Calculated properties

Calculations on KCo2In9 [P6/mmm] (+1.5% biaxial strain in the (10-10) plane) with r2SCAN yield a density of states within about 0.4 eV of the Fermi level of 0.333 states/eV per atom, an energy relative to the unstrained cell of 3.196 meV/atom and a mean in-plane stress, positive in tension of 1.442 GPa.

With PBE, we obtain for Sn2CdO3 [Cmme] a density of states within about 0.4 eV of the Fermi level of 0.175 states/eV per atom.

With revPBE, we obtain for Pd3Ni4 [R3m] (non-spin-polarized) (remark: doubtful) a density of states within about 0.4 eV of the Fermi level of 1.929 states/eV per atom.

Calculations on FeCoSi4 [P4/mmm] with WC yield a density of states within about 0.4 eV of the Fermi level of 0.602 states/eV per atom.

Calculations on CuMnSb [I-4m2] (-1% biaxial strain in the (001) plane) with PBEsol yield a density of states within about 0.4 eV of the Fermi level of 0.334 states/eV per atom and a largest spin moment on one atom of 4.186 μB. As measured, unstrained CuMnSb (cubic half-Heusler, F-43m) has an ordered moment of 3.9 μB (for Mn).

With RPBE, we obtain for CuAu-I-type PtMn (+3% [100]/[001] shear strain) a density of states within about 0.4 eV of the Fermi level of 0.502 states/eV per atom and a largest spin moment on one atom of 3.659 μB. In experiments on unstrained PtMn (P4/mmm), the ordered moment is 4.3 μB (powder, for Mn, 295 K, neutron diffraction).

With PBE, we obtain for CeNO4 [Cmcm] (+3% [100] uniaxial strain) (remark: doubtful) a density of states within about 0.4 eV of the Fermi level of 0.771 states/eV per atom and a spin polarisation near the Fermi level of 83.57 %.

With PBEsol, we obtain for Mn3Co6Al2Sb [P-3m1] a density of states within about 0.4 eV of the Fermi level of 0.491 states/eV per atom and a largest spin moment on one atom of 3.025 μB.

With PBEsol, we obtain for ZrTiN2 [C2/m] a density of states within about 0.4 eV of the Fermi level of 0.379 states/eV per atom.

With r2SCAN, we obtain for HfTiNbN3 [P-3m1] (P-3m1 order with 33% unlike pairs) a density of states within about 0.4 eV of the Fermi level of 0.395 states/eV per atom and an energy relative to the P3m1 order of -0.069 meV/atom.

Calculations on Pt3Pd4NiSi8 [Pm] (at p = 9 GPa) with LDA yield a density of states within about 0.4 eV of the Fermi level of 0.247 states/eV per atom.

With AM05, we obtain for TiZrCrN3 [P3m1] a density of states within about 0.4 eV of the Fermi level of 0.378 states/eV per atom and a largest spin moment on one atom of 2.240 μB.

Calculations on TaMo3S8 [Imm2] (-0.5% [010] uniaxial strain) with PBE+D3(BJ) yield a density of states within about 0.4 eV of the Fermi level of 0.229 states/eV per atom, an energy relative to the unstrained cell of 0.164 meV/atom and a uniaxial stress, positive in tension of -0.362 GPa.

With PBEsol, we obtain for RhNi5Al6 [P4/mmm] a density of states within about 0.4 eV of the Fermi level of 0.406 states/eV per atom.

With SCAN, we obtain for Ni4In7Sb [R3m] (+2.4% biaxial strain parallel to (0001)) a density of states within about 0.4 eV of the Fermi level of 0.452 states/eV per atom.

Calculations on PdSe2 [Pa-3] with r²SCAN+rVV10 yield a density of states within about 0.4 eV of the Fermi level of 0.532 states/eV per atom, a shear modulus (Hill average) of 18.63 GPa, a Young's modulus (Hill average) of 52.56 GPa, an elastic constant C11 of 111.1 GPa, an elastic constant C12 of 91.02 GPa and an elastic constant C44 of 28.14 GPa.

Calculations on NbW3S8 [Pmm2] (-1% biaxial strain parallel to (010)) with vdW-DF-C09 (remark: doubtful) yield a density of states within about 0.4 eV of the Fermi level of 0.233 states/eV per atom.

Calculations on In6As [R-3m] with BLYP yield a density of states within about 0.4 eV of the Fermi level of 0.547 states/eV per atom.

With PBEsol, we obtain for WS2 [P21/c] (-2% uniaxial strain along [001]) a density of states within about 0.4 eV of the Fermi level of 0.244 states/eV per atom, an energy relative to the unstrained cell of 3.857 meV/atom and a uniaxial stress, positive in tension of -3.768 GPa.

With PBE, we obtain for TiMo2NbO8 [Cmmm] (at p = 4 GPa) a density of states within about 0.4 eV of the Fermi level of 0.421 states/eV per atom.

Calculations on TiNb5CN5 [P4mm] with PBEsol yield a density of states within about 0.4 eV of the Fermi level of 0.473 states/eV per atom.

Calculations on Li3Co2NiO6 [C2/m] (+1.6% biaxial strain in the (001) plane) with LDA yield a density of states within about 0.4 eV of the Fermi level of 0.470 states/eV per atom, a spin polarisation near the Fermi level of 33.75 % and a largest spin moment on one atom of 0.828 μB.

Calculations on CrZrN2Cl [F222] (on the lattice of VZrN2Cl) with vdW-DF-C09 (remark: doubtful) yield a density of states within about 0.4 eV of the Fermi level of 0.518 states/eV per atom.

With PBEsol, we obtain for SnSi4C [Cm] (-1.5% biaxial strain parallel to (010)) (remark: doubtful) a density of states within about 0.4 eV of the Fermi level of 0.111 states/eV per atom.

With LDA, we obtain for Si2CGe [P3m1] (-1% biaxial strain parallel to (0001)) a density of states within about 0.4 eV of the Fermi level of 0.220 states/eV per atom.

Calculations on PtHgIn [R3m] with PBEsol yield a density of states within about 0.4 eV of the Fermi level of 0.403 states/eV per atom and an energy relative to the P3m1 order with 67% unlike pairs of -10.15 meV/atom.

With PBE+D3(BJ), we obtain for Sn2GeSiTe8 [Pmmm] a density of states within about 0.4 eV of the Fermi level of 0.784 states/eV per atom.

Calculations on Ti3Mo3C4Si2 [P3m1] (+1.6% biaxial strain in the (0001) plane, other dimensions held) with PBE yield a density of states within about 0.4 eV of the Fermi level of 0.511 states/eV per atom.

Calculations on Fe3CoNi8 [Pmmm] ((001) plane strained biaxially by -3.6%, remaining dimensions unchanged) with PBEsol yield a density of states within about 0.4 eV of the Fermi level of 0.816 states/eV per atom, a spin polarisation near the Fermi level of -49.96 %, a largest spin moment on one atom of 2.742 μB, an energy relative to the unstrained cell of 48.46 meV/atom and a mean in-plane stress, positive in tension of -22.01 GPa.

Calculations on IrCo [R-3m] with PBE yield a density of states within about 0.4 eV of the Fermi level of 1.264 states/eV per atom and a largest spin moment on one atom of 1.487 μB.

Calculations on BaNi2PAs [P4mm] (non-spin-polarized) with WC (remark: doubtful) yield a density of states within about 0.4 eV of the Fermi level of 0.712 states/eV per atom.

Calculations on Fe4AsP [P4mm] with revPBE yield a density of states within about 0.4 eV of the Fermi level of 0.962 states/eV per atom and a largest spin moment on one atom of 1.965 μB.